DFT results

formula; space group; system; method; remark; result; measured
HgZnPI; Pmm2; (001) biaxial strain, ε = -2%; DFT-PBEsol; -; atomic volume 27.5 Å³/atom; -
C15 Laves phase BaPd2; -; -; DFT-PBEsol; -; "volumetric mass density 9.437 g/cm3; average nearest-neighbor distance 2.954 Å; lattice parameter a 7.899 Å; mean distance d_avg of the 6 nearest atoms from the Pd site 2.793 Å"; a = 7.937 Å (MgCu2 type)
LiInO2; P4/nmm; -; SevenNet-0+D3(BJ) (machine-learned potential); -; "Voigt–Reuss–Hill shear modulus 35.89 GPa; modulus of elasticity (Hill average) 96.89 GPa; single-crystal elastic constant C11 154.3 GPa; single-crystal elastic constant C12 58.83 GPa; single-crystal elastic constant C13 84.60 GPa; single-crystal elastic constant C33 236.2 GPa"; -
HfSnS4; C2/c; -; DFT-PBE; -; enthalpy of formation -0.81 eV atom⁻¹; -
Zn2HgTe3; Imm2; -; r2SCAN+rVV10; -; calculated minimum direct band gap 0.708 eV; -
InAlP2; P-4m2; +1% uniaxial strain along [001]; WC; -; calculated band gap 1.46 eV; Al0.5In0.5P (alloy, F-43m): smallest direct gap 2.69 eV (film, 5 K)
ordered GaP0.5As0.25Sb0.25; R3m; -; DFT-r2SCAN; doubtful: so small a gap may close between the k-points; calculated band gap 0.08 eV; -
YSc2InN4; P1; -; DFT (LDA); -; mh* (harmonic average over directions) 0.370 m0; -